First-principles data

BeZnGe2As4 [I-4] (+4.5% shear strain between [100] and [001]) was studied in r²SCAN (remark: without LO-TO splitting), where its highest phonon wavenumber at q = 0 (without LO–TO splitting) equals 519 cm-1. BiAlO3 [C2/m] (-1% biaxial strain in the (001) plane) was studied in LDA, where its atomic volume equals 11.7 Å^3/atom. Al2GaCuLa [Imm2] (on the lattice of LaPdGaAl2) was studied in r²SCAN, where its EPC constant λ equals 0.391 and its conduction-electron mean free path at 300 K equals 10.57 nm. Experiment gives YRbS2 (R-3m) a band gap of 4.04 eV (doped, band edge in photoluminescence excitation). Within LDA, YRbS2 [P6_3/mmc] is found to have a theoretical energy gap of 2.07 eV.